Simulation summary

N-phase NaNbO3 by LDA -> volume per atom 11.5 Å^3/atom; vs measured: volume = 11.93 Å³/atom (84 K, diffraction)
Zr2SnGeO8 in I-42m, no. 121 by revPBE -> volume per atom 11.6 Å^3/atom
Al6AsP2Sb3 in Cm, no. 8 by GGA-PBEsol -> volume per atom 25.1 Å^3/atom
Ti2SiGeN4O2 in P1 by GGA-PBEsol -> volume per atom 14.7 Å^3/atom
HfZrVN3 in P3m1, no. 156 by GGA-PBE (remark: doubtful) -> volume per atom 10.9 Å^3/atom
BaSrHfZrO6 in Pmmm, no. 47 by optB88-vdW -> volume per atom 14.6 Å^3/atom
V3B2 in P4/mbm, no. 127 by GGA-PBEsol -> volume per atom 9.7 Å^3/atom; vs measured: volume = 10.02 Å³/atom (diffraction)
ScTe2Sb3Se in R3m by MACE-MPA-0 (machine-learned potential) -> volume per atom 29.2 Å^3/atom
Hf4CN3 in Cmmm, no. 65 by GGA-PBE -> volume per atom 11.9 Å^3/atom
Al3N2As in Imm2, no. 44 by MACE-MPA-0 (machine-learned potential) -> volume per atom 13.7 Å^3/atom
layered α-LiAlO2 by revPBE -> volume per atom 8.5 Å^3/atom; vs measured: LiAlO2 (P41212): volume = 10.43 Å³/atom (345 K, diffraction)
WTiO4 in I-4m2, no. 119 by GGA-PBEsol -> volume per atom 10.8 Å^3/atom